First-principles data

## orthorhombic YRe2SiB [Cmcm]
MACE-MPA-0 (machine-learned potential) results
bulk modulus K: 172 GPa

## cubic Mg8Si3Ge [Pm-3m]
GGA-PBE results
bulk modulus K: 54 GPa

## monoclinic IrPt3Ge2Si2 [Pm]
PET-MAD-S 1.6 (machine-learned potential) results
bulk modulus K: 146 GPa

## hexagonal ZrMoN2 [P-6m2]
GGA-PBE results
bulk modulus K: 279 GPa

## rhombohedral InAl2GaO6 [R3]
r²SCAN results
bulk modulus K: 218 GPa

## MoO3 [Pm-3m]
GGA-PBEsol results
bulk modulus K: 226 GPa

## orthorhombic TiTa2NbC4 [Cmmm]
PET-MAD-S 1.6 (machine-learned potential) results
bulk modulus K: 250 GPa

## rhombohedral ScBi2FeO6 [R3]
SevenNet-0 (machine-learned potential) results
remark: not the ground state
bulk modulus K: 79 GPa

## orthorhombic CoPd2Ni [Pmm2]
MACE-MPA-0 (machine-learned potential) results
bulk modulus K: 182 GPa

## perovskite cesium calcium fluoride
SevenNet-l3i5 (machine-learned potential) results
bulk modulus K: 45 GPa
experiment: bulk modulus 50.9 GPa (from measured elastic constants)

## YSc4Al2N7 [Cm]
SevenNet-0 (machine-learned potential) results
bulk modulus K: 193 GPa

## monoclinic Mg5Zn2O7 [C2/m]
GGA-PBEsol results
bulk modulus K: 165 GPa